TaV$_2$Si$_6$ [No. 21], substitutional hafnium on the tantalum site (Hf$_{Ta}$), 1 in 4; HSE06; density of states within about 0.4 eV of the Fermi level 0.271 states/eV per atom
Co$_3$RhAs$_4$S$_4$ [No. 146]; PBEsol; volume 14 Å³ per atom
Co$_7$Al [No. 225]; PBEsol; density of states within about 0.4 eV of the Fermi level 1.369 states/eV per atom; spin polarisation near the Fermi level -47.97 %; largest spin moment on one atom 1.427 μB
TiRh$_3$ [No. 194], (10$\bar{1}$0) surface plane, 9.4 Å film; r²SCAN; surface energy 2.5 J/m²
Ti5Ru3 [P4/mmm], (110) surface, 6.5 Å film; HISS; calculated band gap 0.0 eV
AgCu$_3$, (110) surface slab, about 8 Å thick ({100} on the underlying cubic axes), with In for the outermost Ag; PBEsol; density of states within about 0.2 eV of the Fermi level 0.377 states/eV per atom
NbSn2S3Se3 [P3m1], As substituting for Se (site 1 of 3), 1 in 12; vdW-DF2; density of states within about 0.4 eV of the Fermi level 0.341 states/eV per atom
IrSbP [No. 14]; PBEsol; formation energy -0.6 eV per atom
TiNbMoCo [Imm2]; HSE06; density of states within about 0.2 eV of the Fermi level 0.714 states/eV per atom; mean Fermi velocity 4.418 10⁵ m/s
FrK$_2$CrO$_4$ [No. 121], (100) surface plane, 12.7 Å film; HSE06; calculated band gap 2.1 eV
WMo$_3$Se$_6$Te$_2$ [No. 44]; PBE0; calculated widest gap near the Fermi level 1.581 eV; calculated gap between filled and empty levels 1.581 eV
L12 Pt$_3$In, (311) surface plane, 6.0 Å film; r2SCAN+SOC; work function 4.9 eV
stibnite Sb2S3 [Pnma], sheet, 2 layers; HSE06@PBE; electron affinity 3.9 eV
Sc2Hf2Co3 [R-3m]; r²SCAN; lattice constant a 4.404 Å; lattice constant c 21.04 Å
wurtzite ZnO [P63mc], Co substituting for Zn, 1 in 24; PBEsol; substitution energy 2.0 eV
ScZrZn$_2$ [No. 63], (010) surface plane, 9.3 Å film; HSE06; work function 4.0 eV
Fe$_2$CuAl$_3$ [No. 123], (110) surface plane, 4.1 Å film; PBEsol+DMFT; largest lasting moment of a d shell in the paramagnet 1.652 μB; largest instantaneous moment of a d shell 2.208 μB; mass enhancement of the quasiparticles 3.286
Cs$_5$AuAs$_2$ [No. 166]; PBEsol (remark: doubtful); mean electronic relative permittivity 7.931; long-wavelength refractive index (mean over directions) 2.816
LaGa$_2$Ge$_2$ [No. 164], neutral native germanium interstitial (Ge$_{i}$), 30-atom cell, from the pure elements; r²SCAN; formation energy 1.3 eV
B-type yttria; SevenNet-l3i5 (machine-learned potential); volume 14 Å³ per atom; vs measured: Y2O3 (Ia-3): volume = 14.91 Å³/atom (diffraction)
CaHf3Pd12 [P4/mmm], Y substituting for Hf (site 1 of 2), 1 in 6; PBEsol; density of states within about 0.4 eV of the Fermi level 0.445 states/eV per atom
Cr4AgZnTe5Se3 [Cm]; r2SCAN+rVV10; density of states within about 0.4 eV of the Fermi level 0.271 states/eV per atom; spin polarisation near the Fermi level 29.50 %; largest spin moment on one atom 3.169 μB
SrCa$_2$Pd$_2$ [No. 127], (100) surface plane, 7.9 Å film; r2SCAN+SOC; work function 2.4 eV
InTeS [No. 63]; HSE06; density of states within about 0.4 eV of the Fermi level 0.122 states/eV per atom
CaLa$_2$RhO$_6$ [No. 148]; r²SCAN; lattice constant a 5.895 Å; lattice constant c 13.58 Å; density 6.302 g/cm³; mean distance to the nearest neighbour 2.099 Å; mean distance from O to its nearest neighbour 1.996 Å
Fe$_5$Ga [No. 12]; MACE-MPA-0 (machine-learned potential); bulk modulus 181 GPa
PdGa3Sn [P21/m], (010) surface, 3.9 Å film; HSEsol; work function 4.3 eV
Al5N2PSb2 [Imm2]; r²SCAN; density 4.229 g/cm³; mean distance to the nearest neighbour 2.141 Å; lattice constant a 3.293 Å; lattice constant b 20.73 Å; lattice constant c 5.031 Å; mean distance from Sb to its 4 nearest neighbours 2.749 Å
CaYIr [No. 216], (110) surface plane, 11.9 Å film; HSE06 (remark: doubtful: it includes the strain energy of another functional's geometry); surface energy 0.9 J/m²
PtPd$_5$GeSi$_2$ [No. 38]; SevenNet-l3i5 (machine-learned potential); shear modulus (Hill average) 33.15 GPa; Young's modulus (Hill average) 93.33 GPa; Poisson's ratio (Hill average) 0.408; longitudinal speed of sound in a polycrystal 4.496 km/s; transverse speed of sound in a polycrystal 1.774 km/s; elastic Debye temperature 242.7 K
KHfS$_2$ [No. 166]; MS0; density of states within about 0.4 eV of the Fermi level 0.357 states/eV per atom
distrontium cuprate (Sr$_2$CuO$_3$) [No. 71], substitutional cadmium on the strontium site (Cd$_{Sr}$), 1 in 10; r²SCAN; lattice constant a 3.478 Å; lattice constant b 3.912 Å; lattice constant c 12.55 Å; mean distance from the doped site to its 7 nearest neighbours 2.521 Å; change in volume per atom -1.686 %